Simulation summary

trigonal TaSc [P-3m1], with the lattice vectors of TiTa by DFT-PBEsol -> N(E) within ~0.2 eV of EF 1.046 states/eV per atom, average vF 2.585 10⁵ m/s
tetragonal SnTiPbBaO6 [P4_2/mmc], ε_[001] = -1.6%, uniaxial by DFT-PBE -> a-axis lattice constant 5.785 angstrom, c-axis lattice parameter 8.018 angstrom, crystallographic density Dx 7.513 g/cm³, average nearest-neighbor distance ⟨dNN⟩ 2.162 angstrom, distance from titanium to the closest atom in its first coordination shell 1.951 angstrom, first-shell Ti bond distance (max.) 1.996 angstrom
tetragonal ordered HgSe0.8Te0.2 [I-4m2], ε_[001] = +2%, uniaxial by MACE-MPA-0 (machine-learned potential) -> E_strain 0.780 meV per atom, σ (uniaxial, tension positive) 0.402 GPa
Cu2NiSn [F-43m] by DFT-r2SCAN (remark: doubtful: it includes the strain energy of another functional's geometry) -> formation energy from the elements -0.02 eV atom⁻¹; vs experiment: Cu2NiSn (alloy, Fm-3m): formation enthalpy = -56.39 kJ/mol (298 K, tin solution drop calorimetry)